With PBEsol, we obtain for rhombohedral ZnHgSeTe [R3m] a lattice constant a of 4.291 Å, a lattice constant c of 21.34 Å, a density of 6.920 g/cm³, a mean distance to the nearest neighbour of 2.593 Å, a shortest distance from Se to its first shell of neighbours of 2.560 Å and a longest distance from Se to its first shell of neighbours of 2.628 Å. With PBE+D3(BJ), we obtain for Hf2ZrS6 [P-3m1] a lattice constant a of 3.616 Å, a lattice constant c of 17.25 Å, a density of 5.444 g/cm³, a mean distance to the nearest neighbour of 2.546 Å, a shortest distance from S to its first shell of neighbours of 2.543 Å and a longest distance from S to its first shell of neighbours of 2.553 Å. With r2SCAN, we obtain for trigonal HgCd3S4 [P3m1] (-2% uniaxial strain along [11-20]) a lattice constant a of 4.187 Å, a lattice constant c of 13.64 Å, a density of 5.422 g/cm³, a mean distance to the nearest neighbour of 2.546 Å, a shortest distance from Hg to its first shell of neighbours of 2.558 Å and a longest distance from Hg to its first shell of neighbours of 2.566 Å. Calculations on ZrSi2-type HfGe2 (+1% biaxial strain in the (001) plane) with r2SCAN yield a lattice constant a of 3.823 Å, a lattice constant b of 15.14 Å, a lattice constant c of 3.722 Å, a density of 9.980 g/cm³, a mean distance to the nearest neighbour of 2.672 Å and a shortest distance from Ge to its first shell of neighbours of 2.585 Å. Measurements on HfGe2 (Cmcm) find a = 3.815, b = 15.004, c = 3.78 Å (diffraction, on the paper's own axes). Calculations on cubic SnCsI3 (-1.6% biaxial strain in the (111) plane) with PBEsol yield a lattice constant a of 6.136 Å, a density of 4.549 g/cm³, a mean distance to the nearest neighbour of 3.311 Å, a shortest distance from Cs to its first shell of neighbours of 4.285 Å, a longest distance from Cs to its first shell of neighbours of 4.393 Å and a strain normal to the (111) plane of 2.090 %. Measurements on unstrained SnCsI3 (α, cubic perovskite, Pm-3m) find a = 6.219 Å (high-temperature phase, stable above 426 K). Calculations on BiF3 [Pnma] (-1.5% biaxial strain in the (001) plane) with PBE yield a lattice constant a of 6.452 Å, a lattice constant b of 6.999 Å, a lattice constant c of 5.227 Å, a density of 7.485 g/cm³, a mean distance to the nearest neighbour of 2.311 Å and a shortest distance from F to its first shell of neighbours of 2.261 Å. Experimentally, BiF3 (Pnma) has a = 6.56, b = 7.017, c = 4.845 Å (powder XRD, on the paper's own axes). Experimentally, unstrained BiF3 (phase not stated) has a density of 8.3 g/cm³. Calculations on HfZrO4 [Pc] (-1% uniaxial strain along [100]) with PBE yield a lattice constant a of 5.124 Å, a lattice constant b of 5.246 Å, a lattice constant c of 5.368 Å, a density of 7.783 g/cm³, a mean distance to the nearest neighbour of 2.088 Å and a shortest distance from Zr to its first shell of neighbours of 2.051 Å. Calculations on tetragonal Co2K4Rb2O5 [P4_2/mnm] with PBE+U yield a lattice constant a of 6.777 Å and a lattice constant c of 11.88 Å. Experimentally, it has a = 6.742, c = 11.722 Å. With PBEsol, we obtain for monoclinic Sn2Ge5Si [Pm] (+4.5% uniaxial strain along [100]) a lattice constant a of 7.501 Å, a lattice constant b of 4.087 Å, a lattice constant c of 13.47 Å, a density of 5.054 g/cm³, a mean distance to the nearest neighbour of 2.510 Å and a shortest distance from Ge to its first shell of neighbours of 2.461 Å. Calculations on tetragonal WAs2 [I4/mmm] with PBE+D3(BJ) yield a lattice constant a of 3.124 Å, a lattice constant c of 10.62 Å, a density of 10.69 g/cm³ and a mean distance to the nearest neighbour of 2.657 Å. Calculations on orthorhombic Cu3Co7 [Amm2] (-2% uniaxial strain along [010]) with PBEsol yield a lattice constant a of 4.024 Å, a lattice constant b of 2.405 Å, a lattice constant c of 21.81 Å, a density of 9.487 g/cm³, a mean distance to the nearest neighbour of 2.405 Å and a shortest distance from Co to its first shell of neighbours of 2.405 Å. With PBE, we obtain for orthorhombic Hg3CdSTe3 [Pmm2] (+1.5% uniaxial strain along [100]) a lattice constant a of 4.660 Å, a lattice constant b of 9.209 Å, a lattice constant c of 6.385 Å, a density of 6.843 g/cm³, a mean distance to the nearest neighbour of 2.744 Å and a shortest distance from Te to its first shell of neighbours of 2.843 Å. Calculations on trigonal AlGa5As6 [P3m1] with PBEsol yield a lattice constant a of 4.024 Å, a lattice constant c of 19.70 Å, a density of 4.960 g/cm³ and a mean distance to the nearest neighbour of 2.463 Å. With PBEsol, we obtain for orthorhombic SnPb2S2Se [Imm2] a lattice constant a of 4.173 Å, a lattice constant b of 5.925 Å, a lattice constant c of 12.54 Å, a density of 7.241 g/cm³, a mean distance to the nearest neighbour of 2.916 Å and a shortest distance from S to its first shell of neighbours of 2.875 Å. Calculations on orthorhombic Ti2YKO6 [Amm2] with PBEsol yield a lattice constant a of 7.684 Å, a lattice constant b of 5.462 Å, a lattice constant c of 5.541 Å, a density of 4.567 g/cm³ and a mean distance to the nearest neighbour of 2.007 Å. Calculations on trigonal Zn8S7Se [P3m1] (-0.75% biaxial strain in the (0001) plane) with PBE yield a lattice constant a of 3.842 Å, a lattice constant c of 25.44 Å, a density of 4.221 g/cm³, a mean distance to the nearest neighbour of 2.357 Å, a shortest distance from Zn to its first shell of neighbours of 2.344 Å and a longest distance from Zn to its first shell of neighbours of 2.471 Å.